Calculated properties

[v2-sregTM] Rb2TeBr4I2 (C2/m): theoretical E_g (direct) = 2.125 eV
[evGW0@r2SCAN] PbHg3TeSe3 (Cm), on the lattice of CdHg3TeSe3: theoretical E_g (direct) = 1.612 eV
[DFT-HSE06] PtK2O2 (Cmc21): theoretical E_g (direct) = 3.626 eV
[DD-RSH-CAM] Be4CdSSe4 (Imm2): theoretical E_g (direct) = 4.202 eV
[DFT-HSE06] Mg3SrO4 (Cmmm), on the lattice of CaMg3O4: theoretical E_g (direct) = 5.418 eV
[DFT-HSE06] InAl3AsBi3 (Amm2), on the lattice of InAl3AsSb3: theoretical E_g (direct) = 0.327 eV
[DFT (LDA)] AgLuSSe (R-3m): theoretical E_g (direct) = 1.449 eV
[DFT-r2SCAN] kesterite copper zinc tin selenide, +1% biaxial strain in the (100) plane, other dimensions held (remark: doubtful: the gap is so narrow that the bands may be crossed or inverted): theoretical E_g (direct) = 0.034 eV; vs experimental value: unstrained Cu2ZnSnSe4 (I-4): band gap 1.05 eV (single crystal, electrolyte electroreflectance)
[OFR2] ilmenite-type magnesium metagermanate (R-3), -3% biaxial strain in the (10-10) plane: theoretical E_g (direct) = 4.288 eV; vs experimental value: unstrained MgGeO3 (Pbca): optical gap 5.68 eV (polycrystal, 295 K, diffuse reflectance)
[TASK] InZn3AgTe5 (P1): theoretical E_g (direct) = 1.792 eV
[DFT-HSE06] tritin tetraoxide (Sn3O4) (P21/c): theoretical E_g (direct) = 2.760 eV
[DFT-HSE06] MgSnSe2 (P63mc): theoretical E_g (direct) = 2.060 eV
[DFT-HSE06] zinc telluride (ZnTe), +3% shear strain between [110] and [001]: theoretical E_g (direct) = 2.122 eV; vs experimental value: unstrained ZnTe (F-43m): band gap 2.39 eV (2 K)
[HISS+SOC] Zn2Ge2P3Sb (C2): theoretical E_g (direct) = 1.703 eV, harmonic average of the effective mass of holes over crystal directions = 0.199 m₀
[DFT-HSE06] Al2BAs3 (P3m1), +3% biaxial strain in the (0001) plane: theoretical E_g (direct) = 0.924 eV
[optB86b-vdW] InAlAsSb (Pmm2), -1.2% biaxial strain in the (100) plane: theoretical E_g (direct) = 0.348 eV
[DFT (LDA)] Al2GaN3 (P31m): theoretical E_g (direct) = 3.550 eV; vs experimental value: Al2GaN3 (alloy, P63mc): band gap 4.87 eV (film, optical transmittance and reflectance)
[BEEF-vdW] RuAsP (Pmn21), +2% biaxial strain in the (001) plane: theoretical E_g (direct) = 0.824 eV
[MS0] Cu2SiS3 (Imm2), -2.25% biaxial strain in the (010) plane: theoretical E_g (direct) = 0.740 eV; vs experimental value: unstrained Cu2SiS3 (Cc): band gap 2.56 eV (powder)
[DFT-HSE06] R-diniobium pentoxide, +1% uniaxial strain along [010]: theoretical E_g (direct) = 4.449 eV; vs experimental value: unstrained Nb2O5 (orthorhombic T-phase, Pbam): band gap 3.42 eV (powder, UV-vis spectroscopy)
[r2SCAN+D3(BJ)-ATM] PtRbO6Cl (P312): theoretical E_g (direct) = 2.305 eV
[DFT-HSE06] Zn2CdSeTeS (Cm): theoretical E_g (direct) = 1.432 eV, harmonic average of the effective mass of holes over crystal directions = 0.359 m₀, modulus of rigidity (Hill average) = 22.98 GPa, VRH-averaged elastic modulus E = 60.46 GPa, Poisson's ratio (Hill) = 0.316, polycrystalline P-wave velocity = 4.058 km s⁻¹
[DSH] ordered In0.5Al0.5N (R-3m), +3.6% biaxial strain in the (0001) plane, other dimensions held: theoretical E_g (direct) = 2.618 eV; vs experimental value: In0.5Al0.5N (alloy, wurtzite, P63mc): optical gap 2.56 eV (film, sputtered on sapphire, degenerate n-type 10^20-10^21 cm-3, Burstein-Moss shifted)
[DFT-PBEsol] hexagonal tripotassium antimonide: theoretical E_g (direct) = 0.453 eV; vs experimental value: band gap 1.1 eV (hexagonal, Na3As type, n-type)
[DFT-PBEsol] AlInScN3 (P3m1), -2.25% uniaxial strain along [1-100], other dimensions held: theoretical E_g (direct) = 2.044 eV
[DFT-PBEsol] Al4In2P3As3 (P3m1), +2% biaxial strain in the (0001) plane: theoretical E_g (direct) = 0.853 eV
[DSH] ZnBa2O3 (Immm): theoretical E_g (direct) = 4.680 eV
[SCAN] ZrSnSSe3 (P3m1): theoretical E_g (direct) = 1.461 eV
[DFT-r2SCAN] ZnCdLi2As2 (R3m): theoretical E_g (direct) = 0.687 eV
[evGW0@r2SCAN] ScRbGeCl6 (P312), -2.25% biaxial strain in the (10-10) plane, other dimensions held: theoretical E_g (direct) = 6.385 eV
[DFT (LDA)] Cu2MgGeTe4 (I-42m), on the lattice of MgCu2SiTe4 (remark: doubtful: the gap is so narrow that the bands may be crossed or inverted): theoretical E_g (direct) = 0.113 eV
[DFT-HSE06] AuInI4 (I-4): theoretical E_g (direct) = 2.620 eV